At the PBE level, YCuZn₂ intermetallic in Fm3̄m, #225 (remark: doubtful: the cell and its end members may not have kept one structure) shows a formation energy referenced to the Pm3̄m phases of YZn and CuZn of -2.086 meV atom⁻¹.
At the PBEsol level, Zn on a lattice site (ZnRu) in fcc Ru (1 in 27) shows a density of states N(E) averaged over approximately E_F ± 0.4 eV of 1.046 states/eV per atom.
According to MACE-MPA-0 (machine-learned potential), Al substituting for Si (site 2 of 2) in Pd2Si in P31m (1 in 9) has a substitution energy of -0.1 eV.
At the HSE06 level, a (112̄0)-oriented ordered Mg₀.₅Zn₀.₅O surface in P3m1, #156 (4.9 Å film) shows a calculated bandgap energy of 3.8 eV. When Mg0.5Zn0.5O (alloy, P63mc) is measured, the band gap is 4.5 eV (film).
At the HSEsol level, a (100)-oriented LaZnSbO surface in P4/nmm, #129 (6.3 Å film) (remark: doubtful: the step to a band edge, which was taken from another method's bands, may not hold here) shows a calculated bandgap energy of 0.7 eV.
At the PBE+D3(BJ) level, an As-for-S substitution (AsS) (site 1 of 7) in Ta₂Mo₂S₇Te in Cm, #8 (14.3% As) shows a unit cell dimension a of 25.78 angstrom, a length of lattice vector b of 3.155 angstrom, a unit cell dimension c of 5.675 angstrom, an average distance from the impurity site to the 3 nearest atoms of 2.671 angstrom and a ΔV_atom/V_atom of -0.021 %.
At the PBEsol level, an ultrathin sheet of InSbSe₃ (remark: doubtful) shows an electron affinity (EA) of 4.6 eV.
At the PBE0@PBE level, aluminum indium nitride (AlIn₅N₆) in P31m, #157 shows a calculated bandgap energy of 1.7 eV.
At the r2SCAN level, a vanadium-for-Ti substitution in pre-perovskite PbTiO₃ in I4/m, #87 (25% V) shows a calculated widest gap in the density of states around E_F of 1.371 eV and a calculated energy gap between occupied and unoccupied states of 0.817 eV.
According to PBEsol, a (110)-oriented B2 MgRh surface (10.9 Å film) has a surface formation energy of 1.7 J m⁻².
According to PBEsol, a B-for-O substitution (BO) in silver oxide (AgO) in P4₂/mmc, #131 (under -0.8% of biaxial strain in the (001) plane, 5% B) has a unit cell dimension a of 3.201 angstrom, a unit cell dimension c of 5.529 angstrom, an average distance from the impurity site to the 4 nearest atoms of 2.085 angstrom and a ΔV_atom/V_atom of 0.081 %.
At the MACE-MPA-0 (machine-learned potential) level, zinc copper oxide (ZnCu₂O₃) in Pmmn, #59 shows an E_form of -0.9 eV atom⁻¹.
According to r2SCAN, a (110)-oriented B19 TiAu surface in Pmma, #51 (4.9 Å film) (remark: doubtful: it includes the strain energy of another functional's geometry) has a surface formation energy of 1.5 J m⁻².
At the r²SCAN+D3(BJ) level, the (11-20) surface of RbSrCO3F in P-6m2 (10.5 Å film) shows an electron affinity (EA) of 1.2 eV.
At the PBEsol level, a sheet of SnGeSeTe in Pmc21 (1 layer) (remark: doubtful) shows an electron affinity (EA) of 3.5 eV.
According to PBEsol, a Fe-for-Cr substitution (FeCr) in titanium chromium nitride (TiCrN₂) in P4/mmm, #123 (1 in 8) has a density of states N(E) averaged over approximately E_F ± 0.4 eV of 0.465 states/eV per atom, a near-E_F spin polarization of 12.69 %, a total spin magnetic moment of the cell of 19.78 Bohr magnetons and a maximum spin magnetic moment on a single atom of 2.722 Bohr magnetons.
According to HSE06@PBE, ordered In₀.₂₅Al₀.₇₅As in Cm, #8 has a calculated min. direct gap of 2.003 eV.
At the PBE level, Cs2AgGaCl6 in P-3m1 shows a frequency of the lowest Γ-point optical mode (negative values denote imaginary frequencies) of 35.23 cm⁻¹, an average electronic part of the relative permittivity of 2.865, a n_avg (long-wavelength limit, mean over directions) of 1.693 and an optical birefringence (extraordinary minus ordinary) of 0.068.
At the PBEsol level, PdNiGeSi in Pmc2₁, #26 shows an E_form of -0.5 eV atom⁻¹.
According to PBEsol, a neutral B vacancy defect (VB) in CsBe₂BO₃F₂ in R32, #155 (36-atom cell, from the pure elements) (remark: doubtful: it includes the strain energy of another functional's geometry) has a formation energy E_f of 11.8 eV.
At the PBE level, a Pb-for-Si substitution (PbSi) in ordered Sn₀.₅Si₀.₅C in R3m, #160 (1 in 7) shows a unit cell dimension a of 3.392 angstrom, a unit cell dimension c of 16.67 angstrom, an average distance from the impurity site to the 4 nearest atoms of 2.298 angstrom and a ΔV_atom/V_atom of 3.634 %.
According to RPBE, a (010)-oriented CoNiGeSi surface in Pmc2₁, #26 (11.6 Å film) has a calculated bandgap energy of 0.0 eV.
According to PBE, Cl substituting for Te in CdHgSeTe in Pmm2 (12.5% Cl) has a unit cell dimension a of 4.549 angstrom, a length of lattice vector b of 4.560 angstrom, a unit cell dimension c of 6.501 angstrom, an average distance from the impurity site to the 4 nearest atoms of 3.099 angstrom and a ΔV_atom/V_atom of 1.001 %.
According to PBE, a neutral P vacancy defect (VP) in a sheet of MnPS₃ (30-atom cell) (remark: not the ground state; doubtful: the moment doesn't fit the electron count, so bands are partly filled on this k-mesh) has a total spin magnetic moment of the cell of 24.5 Bohr magnetons and a maximum spin magnetic moment on a single atom of 3.715 Bohr magnetons.
At the PBEsol level, Mo3Sn in P63/mmc shows a unit cell dimension a of 5.700 angstrom, a unit cell dimension c of 4.671 angstrom, a D_calc of 10.27 g/cm3, a mean nearest-neighbour (NN) spacing of 2.723 angstrom and a shortest interatomic contact of 2.680 angstrom.
According to PBE, P substituting for N in Li2CN2 in I4/mmm (1 in 18) has a calculated widest gap in the density of states around E_F of 3.186 eV and a calculated energy gap between occupied and unoccupied states of 3.186 eV.
At the PBEsol level, Sb substituting for Se in In2Fe2CSe in P4mm (1 in 4) shows a unit cell dimension a of 3.582 angstrom, a unit cell dimension c of 8.180 angstrom, an average distance from the impurity site to the 4 nearest atoms of 2.556 angstrom and a ΔV_atom/V_atom of 1.070 %.
At the PBE level, the (111) surface of Nb3Sn in Pm-3m (7.2 Å film) (remark: doubtful: the k-mesh, or the interpolation on it, may be too coarse) shows a density of states N(E) averaged over approximately E_F ± 0.2 eV of 1.377 states/eV per atom.
According to PBEsol, the (112̄0) surface of Cu₂GaBi intermetallic in P6̄m2, #187 (4.1 Å film) has a surface formation energy of 0.7 J m⁻².
At the PBE level, SrCa5Nb2O8 in I4/mmm (remark: doubtful: it includes the strain energy of another functional's geometry) shows an E_form of -2.3 eV atom⁻¹.
According to LDA, cobalt selenide (CoSe) in P3̄m1, #164 has a density of states N(E) averaged over approximately E_F ± 0.4 eV of 0.946 states/eV per atom.
According to LDA, Mg substituting for Ga (3-fold site) in GaAlNAs in P3m1 (25% Mg) (remark: doubtful) has a density of states N(E) averaged over approximately E_F ± 0.4 eV of 0.167 states/eV per atom.